First-principles data

When KCaP in P-6m2 is calculated with HSEsol, the calculated minimum direct band gap is 0.81 eV and the D_calc is 1.82 g/cm³.

In experiments on CoGa5Y (P4/mmm), the band gap is 0 eV (a metal, no gap). We ran RPBE on tetragonal CoGa5Y in P4/mmm, no. 123 (compare: unasked) and found that its bandgap computed using the RPBE functional is 0.00 eV.

When orthorhombic ordered Hg0.75Cd0.25Te in Amm2, no. 38 is calculated with r²SCAN+rVV10, the formation energy per atom is -0.19 eV per atom.

We ran r²SCAN+U on monoclinic BeCl5Fe in C2/c, no. 15 and found that its cell volume per atom is 22.8 A^3/atom.

We ran r²SCAN+U on tetragonal CsF5Fe in P4/mmm, no. 123 and found that its D_calc is 3.59 g/cm³.

We ran vdW-DF3-opt2 on PbBiS2F in P4/nmm and found that its magnetic moment per atom is 0.00 μB/atom.

When monoclinic AuSbTe in C2/m, no. 12 is calculated with r²SCAN+rVV10, the magnetic moment per atom is 0.00 μB/atom.

When Zr2Al3C4 in P3m1 is calculated with r2SCAN, the cell volume per atom is 12.1 A^3/atom.